Calculated properties

formula; symmetry; case; functional; remark; result; lab value
LuBiO3; R3c, #161; -; PBEsol; -; volume 15 Å³ per atom; -
MgAu5As; P4/mmm; on the lattice of MgPt5As; MN15-L; -; calculated VBM–CBM gap 0.0 eV; -
vanadium(III) sulfide (V2S3); R-3c, #167; external pressure of 4 GPa; PBEsol; without LO-TO splitting; highest optical phonon frequency at Γ 463 cm^-1; -
HfSnGe2O8; Cmmm, #65; -; r2SCAN; -; lowest optical-branch frequency at the BZ center (negative for an imaginary mode) 91.52 cm^-1; -
BeAl2Te2Se2; P1, #1; -; PET-OMat-S (machine-learned potential); -; bulk modulus 38 GPa; -
sulfur (S); P3221, #154; -; rVV10; doubtful: it relaxed to a cell whose proportions differ from the given one's by over 8%; lowest optical-branch frequency at the BZ center (negative for an imaginary mode) 17.35 cm^-1; -
Mg3AlGaSe6; R3m, #160; +1.5% [1-100] uniaxial strain; HSE06+D3(BJ); -; calculated lowest direct band-gap energy E_dir 0.598 eV; -
Sc2TiSe4; Cmmm; on the lattice of Sc2HfSe4; PBEsol+DMFT; -; "long-time d-shell moment in the paramagnet (maximum over sites) 0.881 Bohr magnetons; max. d-shell μ_inst 1.682 Bohr magnetons; ratio of the quasiparticle effective mass to the band mass 1.805"; -
CaPb2I6; C2/m; -; r2SCAN+rVV10; without LO-TO splitting; highest optical phonon frequency at Γ 188 cm^-1; -
MgHgGe2As4; I-4; -2.4% uniaxial strain along [001]; PBEsol; -; volume 25 Å³ per atom; -
yavapaiite-type BaGeP2O8; C2/m, #12; -; r2SCAN; -; formation energy from the elements -2.6 eV per atom; -
6H-silicon carbide; -; biaxially strained by -0.5% in the (10-10) plane; PBEsol+D3(BJ); -; volume 10 Å³ per atom; unstrained SiC (6-layer polytype, P63mc): volume = 10.36 Å³/atom (diffraction)
Cu6Zn2N; Fm-3m, #225; -; PET-OMat-S (machine-learned potential); -; "aggregate compressional wave velocity V_P 4.534 km s⁻¹; polycrystalline shear wave velocity 1.921 km s⁻¹; Debye temperature from elastic constants 282.4 K"; -
ordered Sn0.5Ge0.5O; P4mm, #99; biaxially strained by -4.5% in the (001) plane, cell otherwise fixed; rVV10; -; "strain energy E_s 46.10 meV atom⁻¹; ⟨σ_∥⟩ (tension positive) -10.64 GPa"; -
ZrPt2S2Te4; P3m1, #156; -; optPBE-vdW; -; density of states within about 0.2 eV of the Fermi energy 0.448 states/eV per atom; -
AuAgCl6; R-3, #148; biaxially strained by -1.5% in the (0001) plane; LDA; -; "strain energy E_s 1.655 meV atom⁻¹; ⟨σ_∥⟩ (tension positive) -0.886 GPa"; -
Al6As5Sb; P3m1, #156; -; PBEsol; doubtful; static k value 12; -
V3P; Pm-3n, #223; -; HSE06; -; "Hill-averaged shear modulus G_H 147.7 GPa; modulus of elasticity (Hill average) 367.1 GPa; single-crystal elastic constant C11 481.3 GPa; single-crystal elastic constant C12 115.8 GPa; single-crystal elastic constant C44 128.0 GPa; Poisson's ratio (Hill) 0.242"; -
Hf3CN2; P-62m, #189; -; HISS; -; density of states within about 0.2 eV of the Fermi energy 0.471 states/eV per atom; -
AgSc2Au; Fm-3m, #225; -; PET-OMAD-S (machine-learned potential); -; formation energy from the elements -0.6 eV per atom; -
KZrO3; C2/m, #12; -; PBEsol; without LO-TO splitting; highest optical phonon frequency at Γ 970 cm^-1; -
V3TiC2Ge2; P3m1, #156; -; PET-OMat-S (machine-learned potential); -; formation energy from the elements -0.6 eV per atom; -
Fr2CsCuF6; Fm-3m, #225; using the Fr2CsAgF6 cell parameters; r2SCAN; -; maximum local spin moment 1.218 Bohr magnetons; -
Fr2NaGaF6; Fm-3m, #225; -; LDA+SOC; -; volume 16 Å³ per atom; -
NaAgAl2S4; I-4; -2% biaxial strain in the (001) plane; HSE06; -; "calculated lowest direct band-gap energy E_dir 3.892 eV; strain energy E_s 2.729 meV atom⁻¹; ⟨σ_∥⟩ (tension positive) -1.002 GPa"; -
SrScIn; P4/nmm, #129; -; LDA; -; density of states within about 0.4 eV of the Fermi energy 0.802 states/eV per atom; -
In3Ga2Al2Sb7; R3m; -; PET-OMAD-S+D3(BJ) (machine-learned potential); -; "single-crystal elastic constant C44 20.53 GPa; Poisson's ratio (Hill) 0.299; Vickers hardness predicted by an empirical model 3.585 GPa; aggregate compressional wave velocity V_P 3.888 km s⁻¹; polycrystalline shear wave velocity 2.082 km s⁻¹; Debye temperature from elastic constants 222.6 K"; -
2H-YCuO2; P63/mmc, #194; biaxially strained by +1% in the (0001) plane; LDA; -; calculated VBM–CBM gap 2.6 eV; unstrained YCuO2 (phase not stated): optical gap = 3.5 eV
YTaN2O; Ima2, #46; -; MACE-MPA-0 (machine-learned potential); -; "Hill-averaged shear modulus G_H 101.9 GPa; modulus of elasticity (Hill average) 259.5 GPa; Poisson's ratio (Hill) 0.274; aggregate compressional wave velocity V_P 6.317 km s⁻¹; polycrystalline shear wave velocity 3.527 km s⁻¹; Debye temperature from elastic constants 500.7 K"; -
La4Y2SnSiC2; I4/mmm, #139; -; PET-MAD-S 1.6 (machine-learned potential); -; bulk modulus 72 GPa; -
AlRhPdZn; F-43m, #216; -; PET-OMAD-S (machine-learned potential); -; lowest optical-branch frequency at the BZ center (negative for an imaginary mode) 164.8 cm^-1; -
La4N3; Pm-3m, #221; -; PET-MAD-S 1.6 (machine-learned potential); without LO-TO splitting; highest optical phonon frequency at Γ 248 cm^-1; -